Computed values

Within DFT-HSE06, Cr$_2$UO$_6$ (P$\bar{3}$1m, No. 162) is found to have a calculated smallest direct gap of 2.75 eV.
CaNiGe$_2$ (Cmcm, No. 63) was studied in DFT-r2SCAN, where its mean formation energy of a set of vacancies equals 1.39 eV.
Ag$_2$MgSnSe$_4$ (I$\bar{4}$, No. 82) was studied in DFT-r2SCAN, where its calculated density equals 5.12 g/cm3, its ΔE vs. competing phases equals -6 meV per atom and its cohesive energy equals 3.19 eV atom⁻¹.
lanthanum tantalate (Pbcm, No. 57) was studied in DFT-HSE06, where its calculated SOC-corrected band gap equals 4.19 eV.
Within r2SCAN+rVV10, In4AsP3 (P-43m) is found to have a calculated bandgap of 0.81 eV.
Within DFT-r2SCAN, the (301) surface of SrAcRh (Pnma) is found to have an electron work function of 2.63 eV.
Within vdW-DF-cx, 1T-Nb$_2$CS$_2$ (P$\bar{3}$m1, No. 164) is found to have a calculated density of 5.54 g/cm3, a ΔE vs. competing phases of 10 meV per atom and a density of states at the Fermi level of 0.27 per eV per atom.
Within DFT-HSE06, Na$_5$BrCl$_4$ (R$\bar{3}$m, No. 166) is found to have a calculated bandgap of 5.53 eV.
The (0001) surface of Sc$_5$Pb$_3$ (P6$_3$/mcm, No. 193) was studied in DFT-r2SCAN, where its electron work function equals 3.13 eV.
The (11$\bar{1}$) surface of Sn$_8$Ge$_{15}$ReO$_{48}$ (P1, No. 1) was studied in DFT-r2SCAN, where its surface energy equals 0.83 J m-2.
The (301) surface of YMgSn$_2$ (I$\bar{4}$2m, No. 121) was studied in DFT-r2SCAN, where its electron work function equals 3.91 eV.
Tl$_{16}$Hg$_7$OsTe$_{16}$ (P1, No. 1) was studied in r2SCAN+rVV10, where its heat of formation equals -0.18 eV atom⁻¹.
Cd$_5$SeS$_4$ (R3m, No. 160) was studied in r2SCAN+rVV10, where its mean atomic volume equals 25.7 Å3/atom.
MoGa$_2$ (Cmcm, No. 63) was studied in DFT-r2SCAN, where its calculated density equals 8.64 g/cm3, its ΔE vs. competing phases equals -6 meV per atom, its cohesive energy equals 3.95 eV atom⁻¹ and its density of states at the Fermi level equals 0.28 per eV per atom.
Within DFT-r2SCAN, Ca$_4$RhZn$_3$ (Pmm2, No. 25) is found to have a calculated density of 3.80 g/cm3, a ΔE vs. competing phases of 21 meV per atom, a cohesive energy of 2.60 eV atom⁻¹ and a density of states at the Fermi level of 0.57 per eV per atom.
yttrium tritelluride (Cmcm, No. 63) (scheme: MBD-FI, parts: layers) was studied in HSE06 without dispersion (on r2SCAN+rVV10's structures), where its exfoliation energy E$_{exf}$ at the HSE06 level with no vdW term equals 1.2 meV/Å².
Within r2SCAN+rVV10, interstitial B in HgCdTe$_2$ (P$\bar{4}$m2, No. 115) is found to have a partial atomic volume of a single added B atom of 1.9 Å³ and a difference in total cell magnetic moment (with minus without one interstitial B atom) of 0.00 μ_B.
CaNb3O6 (Immm) was studied in r2SCAN+rVV10, where its heat of formation equals -2.93 eV atom⁻¹.
The (10$\bar{3}$) surface of Ni$_9$O$_{10}$ (P$\bar{1}$, No. 2) was studied in learned potential, on a structure that it relaxed and DFT didn't, where its MLIP adsorption energy of H (MLIP-relaxed structure, no DFT relaxation) equals -1.58 eV, its CH$_3$ adsorption energy from a machine learning potential (structure relaxed with that potential, not DFT) equals -0.11 eV and its machine-learning force field (MLFF) ΔE$_{ads}$(H) − ΔE$_{ads}$(CH$_3$) after MLFF relaxation with no DFT refinement equals -1.47 eV.
Within r2SCAN+rVV10, the (201) surface of La$_5$RuPb$_2$ (Pbam, No. 55) is found to have a surface energy of 0.88 J m-2.
K2HfBr6 (P21/c) was studied in PBE0, where its PBE0 band gap equals 5.27 eV.
Within DFT-r2SCAN, the (102) surface of CuBe$_2$GaS$_4$ (I$\bar{4}$2m, No. 121) is found to have a surface energy of 0.62 J m-2.
Within r2SCANh, Ag$_7$Cd$_4$NiGe$_4$S$_{16}$ (P1, No. 1) is found to have a heat of formation of -0.48 eV atom⁻¹.
Ge on Te's site in Ag2CdSiTeS3 (Cm) was studied in the study of a defect (r2SCAN, against HSE06's band edges), where its E$_{form}$ (mid-gap Fermi level, growth conditions favoring the defect) equals 1.55 eV.
Within DFT-r2SCAN, CaRh$_2$Sn$_2$ (P4/nmm, No. 129) is found to have a calculated density of 7.54 g/cm3, a ΔE vs. competing phases of -4 meV per atom, a cohesive energy of 4.56 eV atom⁻¹ and a density of states at the Fermi level of 0.48 per eV per atom.
The (105) surface of CaCo$_2$Si$_3$ (I4/mmm, No. 139) (NM calculation) was studied in DFT-r2SCAN, where its surface energy equals 1.52 J m-2.
La$_3$NdGa$_4$O$_{12}$ (Pm, No. 6) was studied in HSE06 with spin-orbit coupling where it matters, at 300 K (remark: without spin-orbit coupling), where its conduction-band DOS effective mass from HSE06 equals 0.47 m0.
Within a fit to the RPA's screening (on r2SCAN's bands), CdSb$_2$S$_4$ (C2/m, No. 12) is found to have a range-separation parameter of 1.23 Å⁻¹.
Within DFT-r2SCAN, the (112) surface of Fe$_6$AlGe (P4/mmm, No. 123) is found to have a surface energy of 1.98 J m-2.
Tl2Cu2SnS4 (Ibam) was studied in DFT-r2SCAN, where its mean atomic volume equals 23.0 Å3/atom. As measured, it has a volume of 22.58 Å³/atom (175 K, diffraction).
Sr$_2$Bi$_2$S$_5$ (P$\bar{3}$m1, No. 164) was studied in r2SCAN+rVV10, where its shallow-donor binding energy in the hydrogenic effective-mass approximation equals 18.8 meV, its orbit radius of a donor electron in the hydrogenic model equals 14.5 Å and its static relative permittivity ε$_r$ screening a point charge equals 27.1.
Within DFT-HSE06, Cu$_2$Al$_2$SeS$_3$ (C2, No. 5) is found to have a calculated smallest direct gap of 2.86 eV.